DFT results

Crystal & Space group & Case & Theory & Remark & Result & lab value \\
\hline
TaNbVN$_3$ & P3m1 & at a pressure of 2 GPa & DFT (PBE) & - & electronic DOS in a window of about ±0.4 eV centered on the Fermi energy 0.301 states/eV per atom & - \\
In$_4$AlGaAs$_4$Sb$_2$ & P3m1 & -0.8% [1$\bar{1}$00] uniaxial strain & DFT (PBEsol) & - & strain energy 0.283 meV atom⁻¹; uniaxial stress (+ tensile, − compressive) -0.483 GPa & - \\
ZrNb$_2$WN$_4$ & Cm & - & WC & - & electronic DOS in a window of about ±0.2 eV centered on the Fermi energy 0.280 states/eV per atom & - \\
ScB3N4 & Imm2 & - & vdW-DF-C09 & doubtful: it includes the strain energy of another functional's geometry & formation energy per atom -0.8 eV/atom & - \\
TaNb$_2$VC$_3$ & R3m & - & DFT (PBEsol) & doubtful: it includes the strain energy of another functional's geometry & formation energy per atom -0.6 eV/atom & - \\
zinc-blende ZnS & F-43m & +1.5% shear strain between [001] and [110] & PET-MAD-S 1.6 (machine-learned potential) & - & strain energy 0.627 meV atom⁻¹; shear stress component 0.699 GPa & - \\
orthorhombic iridium monosilicide & - & - & LDA (VWN) & - & electronic DOS in a window of about ±0.2 eV centered on the Fermi energy 0.414 states/eV per atom & - \\
PtCo$_2$Ni & P3m1 & - & DFT (PBE) & - & electronic DOS in a window of about ±0.2 eV centered on the Fermi energy 0.871 states/eV per atom; ⟨v$_F$⟩ 3.587 10⁵ m/s; near-E$_F$ spin polarization -60.46 %; max. atomic spin moment m$_s$ 1.761 μB & - \\
WMoS$_2$Te$_2$ & P$\bar{6}$m2 & +0.5% [0001] uniaxial strain & PET-OMAD-S+D3(BJ) (machine-learned potential) & - & strain energy 0.164 meV atom⁻¹; uniaxial stress (+ tensile, − compressive) 0.507 GPa & - \\
In$_2$Ga$_2$SbAs$_3$ & Pm & - & DFT (PBEsol) & - & wavenumber of the lowest-lying optical phonon at the Brillouin zone centre (negative if imaginary) 37.61 1/cm & - \\
HfGeO4 & I41md & - & r2SCAN meta-GGA & - & electron band mass 0.36 m_0 & - \\
Hf$_2$S$_2$SeTe & - & atomically thin sheet, -1.2% in-plane biaxial strain & SevenNet-l3i5 (machine-learned potential) & - & strain energy 2.644 meV atom⁻¹; avg. in-plane σ$_{2D}$ (tension > 0) -0.880 N/m & - \\
Ti$_7$C$_3$N$_4$ & R3m & (11$\bar{2}$0)-plane biaxial strain: -0.75% & PET-MAD-S 1.6 (machine-learned potential) & - & V/N 10 Å³ per atom & - \\
Ti$_2$S$_3$Se & - & atomically thin sheet, uniaxially strained by +1% along a shortest lattice vector & DFT (PBE) & - & calculated E$_g$^dir 0.676 eV & - \\
ZrCrMnOs & I$\bar{4}$m2 & at the lattice parameters of ZrMoMnOs & r2SCAN meta-GGA & - & total magnetic moment per atom 0.9 μ_B/atom & - \\
Si$_2$GeSn & Pmm2 & (001)-plane biaxial strain: -1.6% & GFN1-xTB (tight binding) & - & V/N 24 Å³ per atom & - \\
rubidium auride & Pm$\bar{3}$m & (001)-plane biaxial strain: +0.75% & DFT (PBE) & - & average high-frequency dielectric constant 5.219 & - \\
FeCoAl$_2$As$_2$ & R$\bar{3}$m & (11$\bar{2}$0)-plane biaxial strain: +2% & MACE-MPA-0 (machine-learned potential) & - & V/N 15 Å³ per atom & - \\
lead zirconate titanate 50/50 & R3m & (0001)-plane biaxial strain: -0.8% & DFT-LDA & - & V/N 13 Å³ per atom & - \\
Co$_4$Fe$_4$CO & Pmmm & - & DFT (PBEsol) & - & formation energy per atom 0.0 eV/atom & - \\
Ni$_2$AgCu$_3$F$_{12}$ & Cmmm & - & PBE+U & - & total magnetic moment per atom 0.0 μ_B/atom & - \\
cubic barium metatitanate & - & - & DFT-LDA & - & wavenumber of the lowest-lying optical phonon at the Brillouin zone centre (negative if imaginary) -154.5 1/cm; average high-frequency dielectric constant 6.801; directionally averaged long-wavelength refractive index 2.608; optical birefringence (extraordinary minus ordinary) 0.000 & refractive index = 2.4 (cubic perovskite, single crystal); BaTiO3 (P4mm): size of the birefringence = 0.07 (single crystal); BaTiO3 (tetragonal perovskite, P4mm): electronic permittivity = 5.3 (single crystal, ellipsometry) \\
InScN$_2$ & P3m1 & at the lattice parameters of InAlN$_2$ & DFT (PBEsol) & - & wavenumber of the lowest-lying optical phonon at the Brillouin zone centre (negative if imaginary) 79.76 1/cm; average high-frequency dielectric constant 6.497 & - \\
rock-salt TiN & Fm-3m & - & PET-OMAD-S (machine-learned potential) & - & formation energy per atom -2.0 eV/atom & formation enthalpy = -338.1 kJ/mol, or -1.752 eV/atom (298 K) \\
Ge$_2$SiN$_4$ & P2$_1$/m & +1% [001] uniaxial strain & DFT (PBE) & - & directional harmonic mean hole mass ⟨1/m$_h$*⟩⁻¹ 1.565 m_0; strain energy 0.850 meV atom⁻¹; uniaxial stress (+ tensile, − compressive) 2.342 GPa & - \\
InGa$_4$Sb$_5$ & R3m & - & PET-OMat-S (machine-learned potential) & - & V/N 31 Å³ per atom & - \\
Cd$_3$Ag$_2$Cu$_7$ & P$\bar{4}$m2 & - & AM05 & doubtful & electronic DOS in a window of about ±0.4 eV centered on the Fermi energy 0.305 states/eV per atom & - \\
Al$_5$Sb$_4$As & I$\bar{4}$ & - & PET-MAD-S 1.6+D3(BJ) (machine-learned potential) & - & V/N 28 Å³ per atom & - \\
HgZn$_4$Se$_4$Te & Imm2 & (001)-plane biaxial strain: +2.4% & PBE+D3 & - & calculated E$_g$^dir 0.382 eV & - \\
SrHfO3 & Pnma & - & DFT (PBEsol) & - & energy relative to the Cmcm phase -6.16 meV atom⁻¹ & - \\
B2 TiCu & Pm$\bar{3}$m & - & PET-OMAD-S (machine-learned potential) & without LO-TO splitting & top zone-centre optical mode 201 1/cm & - \\
Ge2N2O & Cmc21 & +1% biaxial strain in the (001) plane, other dimensions held & DFT (PBE) & doubtful & directional harmonic mean hole mass ⟨1/m$_h$*⟩⁻¹ 1.596 m_0 & - \\